First-principles data

Formula  Symmetry  System  Method  Remark  Result  observed
CrF4  P21/c  -  vdW-DF2  -  largest spin moment on one atom 1.896 μB  -
Ba2LaRuO6  R-3  +2% uniaxial strain along [11-20]  HSE06  not the ground state  largest spin moment on one atom 1.886 μB; energy relative to the unstrained cell 2.122 meV/atom; uniaxial stress, positive in tension 2.448 GPa  unstrained Ba2LaRuO6 (P-1): ordered moment = 1.96 μB (powder, for Ru, neutron diffraction)
Mg3Mn3Se4Te2  P3m1, #156  under biaxial strain of +3% in the (0001) plane  AM05+U+SOC  not the ground state  largest spin moment on one atom 4.633 μB; largest orbital moment on one atom, in size 0.011 μB  -
FeAlF5  Immm, #71  -  AM05+U  -  largest spin moment on one atom 3.806 μB  -
MnFe2S4  C2/m  -  PBEsol  doubtful: the cells may be in different spin or electronic states, so their differences needn't come from the stated change  largest spin moment on one atom 1.073 μB  -
NiP2O6  C2/m  on the lattice of NiV2O6  LC-ωPBE  -  largest spin moment on one atom 1.768 μB  -
stannite Ag2CoSnS4  -  -  HSE06  -  largest spin moment on one atom 2.591 μB  -
MnTe  Cmc21  -2.4% biaxial strain in the (100) plane  LDA  -  largest spin moment on one atom 4.446 μB  unstrained MnTe (P63/mmc): ordered moment = 4.35 μB (single crystal, for Mn, single-crystal neutron diffraction at 90 K)
nickel(II) orthosilicate spinel  -  -  AM05+SOC  -  largest spin moment on one atom 1.537 μB; largest orbital moment on one atom, in size 0.162 μB  Ni2SiO4 (Pnma): ordered moment = 2.08 μB (for Ni, 2 K, neutron powder diffraction)
WCu5  R32  -  LDA  -  largest spin moment on one atom 0.000 μB  -
VWSe2Te2  P3m1, #156  -  HISS  -  largest spin moment on one atom 1.766 μB  -
CsRb2MnO4  I-4, #82  fixed CsRb2ReO4 cell  HLE17  -  largest spin moment on one atom 1.772 μB  -